alpha-LiAlO2 (R-3m), +2.4% uniaxial strain along [1-100]; PBE; unit-cell edge length a: 2.877 Å; unit-cell edge length c: 14.34 Å; density: 3.245 g/cm³; ⟨dNN⟩: 1.976 Å; shortest bond length from Al to its first coordination sphere: 1.928 Å; longest Al bond length in the first coordination shell: 1.969 Å; vs experiment: unstrained LiAlO2 (R-3m): a = 2.799, c = 14.18 Å; unstrained LiAlO2 (α, R-3m): density 3.4 g/cm³ (theoretical density)
MnCo7 (P4/mmm); PBEsol; unit-cell edge length a: 3.452 Å; unit-cell edge length c: 6.907 Å; density: 9.429 g/cm³; ⟨dNN⟩: 2.438 Å; shortest bond length from Mn to its first coordination sphere: 2.441 Å; longest Mn bond length in the first coordination shell: 2.447 Å
Nb-Al compound NbAl2 (I4/mmm), at 9 GPa; PBEsol; unit-cell edge length a: 3.029 Å; unit-cell edge length c: 9.927 Å; density: 5.356 g/cm³; ⟨dNN⟩: 2.674 Å
Fe2GeLaSi (P4/nmm); PBE; unit-cell edge length a: 4.018 Å; unit-cell edge length c: 10.49 Å
Cd4Hg2STe5 (P3m1), +1% uniaxial strain parallel to [0001]; PBE; unit-cell edge length a: 4.604 Å; unit-cell edge length c: 22.81 Å; density: 6.030 g/cm³; ⟨dNN⟩: 2.799 Å; shortest bond length from Cd to its first coordination sphere: 2.572 Å; longest Cd bond length in the first coordination shell: 2.867 Å
W2CuAl5 (P4/mmm), +0.8% biaxial strain in the (110) plane; PBE; unit-cell edge length a: 3.793 Å; unit-cell edge length c: 8.316 Å; density: 7.859 g/cm³; ⟨dNN⟩: 2.668 Å; shortest bond length from W to its first coordination sphere: 2.668 Å; longest W bond length in the first coordination shell: 2.882 Å
Au-Cu-Sn compound AuCu3Sn4 (P2/m); PBEsol; unit-cell edge length a: 5.119 Å; lattice parameter b: 4.187 Å; unit-cell edge length c: 7.231 Å; density: 9.240 g/cm³; ⟨dNN⟩: 2.612 Å; lattice angle β of the conventional cell: 90.34 deg
ordered Ta0.5Nb0.5Co3 (P4/mmm); PBEsol; unit-cell edge length a: 3.585 Å; unit-cell edge length c: 7.170 Å; density: 11.31 g/cm³; ⟨dNN⟩: 2.534 Å; shortest bond length from Nb to its first coordination sphere: 2.533 Å; longest Nb bond length in the first coordination shell: 2.535 Å
B1 OSr; LDA; unit-cell edge length a: 5.079 Å; density: 5.253 g/cm³; ⟨dNN⟩: 2.539 Å; smallest separation between any strontium atom and another atom: 2.539 Å; vs experiment: a = 5.16 Å (powder, X-ray diffraction), density 4.99 g/cm³ (rock salt, 300 K, X-ray density)
GeHgO3 (R32), at 12 GPa; PBEsol; unit-cell edge length a: 5.415 Å; unit-cell edge length c: 13.03 Å; density: 9.676 g/cm³; ⟨dNN⟩: 1.954 Å; shortest bond length from Hg to its first coordination sphere: 2.151 Å; longest Hg bond length in the first coordination shell: 2.151 Å
ordered Ge0.5Si0.5O2 (C2); PBEsol; unit-cell edge length a: 8.908 Å; lattice parameter b: 5.037 Å; unit-cell edge length c: 8.431 Å; density: 2.892 g/cm³; ⟨dNN⟩: 1.687 Å; lattice angle β of the conventional cell: 90.83 deg
GeMgO6SiZn (R3); PBE; unit-cell edge length a: 4.912 Å; unit-cell edge length c: 13.90 Å; density: 4.914 g/cm³; ⟨dNN⟩: 1.865 Å; shortest bond length from Ge to its first coordination sphere: 1.880 Å; longest Ge bond length in the first coordination shell: 1.972 Å
orthorhombic PdSn, -2% isotropic strain within the (100) plane; r2SCAN; unit-cell edge length a: 6.314 Å; lattice parameter b: 3.840 Å; unit-cell edge length c: 6.346 Å; density: 9.720 g/cm³; ⟨dNN⟩: 2.671 Å; shortest bond length from Pd to its first coordination sphere: 2.671 Å; vs experiment: PdSn (Pnma): a = 6.13, b = 3.87, c = 6.32 Å (diffraction, on the paper's own axes)
Li2IrReO6 (lithium iridium rhenium oxide) (R-3); PBE; unit-cell edge length a: 5.143 Å; unit-cell edge length c: 13.34 Å; density: 7.958 g/cm³; ⟨dNN⟩: 1.933 Å
ordered Si1.5Ge1.5N4 (Pm), -0.75% isotropic strain within the (001) plane; PBEsol; unit-cell edge length a: 7.757 Å; lattice parameter b: 2.972 Å; unit-cell edge length c: 7.864 Å; density: 4.353 g/cm³; ⟨dNN⟩: 1.758 Å; shortest bond length from N to its first coordination sphere: 1.720 Å
AsCd3P (Cmme); PBEsol; unit-cell edge length a: 8.617 Å; lattice parameter b: 8.998 Å; unit-cell edge length c: 6.272 Å; density: 6.052 g/cm³; ⟨dNN⟩: 2.673 Å